Calculated properties

crystal	symmetry	case	method	result	measured
half-Heusler TaFeSb	F-43m	-	PBEsol	density 11.66 g/cm³; mean distance to the nearest neighbour 2.550 Å; lattice constant a 5.888 Å; mean distance from the Ta site to its 4 nearest neighbours 2.550 Å	a = 5.938 Å (cubic half-Heusler, ceramic, powder XRD)
YSc6AlN8	Pmm2	-	revPBE	calculated band gap 0.21 eV	-
Au3CuSn4	C2/m	-1% biaxial strain in the (001) plane	PBE	density of states within about 0.2 eV of the Fermi level 0.345 states/eV per atom; energy relative to the unstrained cell 1.322 meV/atom; mean in-plane stress, positive in tension -0.915 GPa	-
WMo3S8	Pmm2	biaxially strained by -1.2% in the (010) plane	PBE+D3(BJ)	hole mass (harmonic mean over directions) 0.749 m_e; energy relative to the unstrained cell 5.018 meV/atom; mean in-plane stress, positive in tension -3.673 GPa	-
HfVS4	-	2D form, +1.6% in-plane uniaxial strain perpendicular to the shortest lattice vector, other dimensions fixed	PBE	work function 5.94 eV	-
Ba2Ge3	Imm2	-	PBEsol	density of states within about 0.2 eV of the Fermi level 0.624 states/eV per atom	-
Ba3ZrTi2O9	P4/mmm	+3% shear deformation between [110] and [001]	optB88-vdW	mean electron effective mass 0.65 electron masses	-
GeTiO3	Amm2	-	MS2	mean electron effective mass 1.59 electron masses	-
L10 NiCu	-	biaxially strained by -1.6% in the (001) plane	LDA	volume 10.4 Å³ per atom	-
GaAlNP	P3m1	-	r2SCAN+rVV10	formation energy -0.51 eV per atom	-
hcp Ti	-	-	PBE	volume 17.3 Å³ per atom	volume 17.66 Å³/atom (diffraction)
Mo3Ag	Pm-3n	-	PET-OMat-S (machine-learned potential)	formation energy 0.41 eV per atom	-
SnGeS4	-	2D form, uniaxial ΔL/L_0 = +2% along the in-plane direction orthogonal to a shortest lattice vector	PBE	lattice constant a 3.552 Å; lattice constant b 6.322 Å; mean distance to the nearest neighbour 2.485 Å; height between the outermost atoms 2.894 Å; shortest distance from S to its first shell of neighbours 2.465 Å; longest distance from S to its first shell of neighbours 2.610 Å	-
MoNi	P4/mmm	-	LDA	formation energy -0.01 eV per atom	-
VNbO4	Pc	biaxially strained by -1.6% in the (001) plane	PBEsol	density of states within about 0.4 eV of the Fermi level 0.410 states/eV per atom; spin polarisation near the Fermi level 70.07 %; largest spin moment on one atom 1.612 μB; energy relative to the unstrained cell 6.823 meV/atom; mean in-plane stress, positive in tension -5.997 GPa	-
SiGe	P3m1	+1.5% shear strain between [1-100] and [0001]	GFN1-xTB (tight binding)	hole mass (harmonic mean over directions) 0.181 m_e; energy relative to the unstrained cell 0.537 meV/atom; shear stress 0.484 GPa	-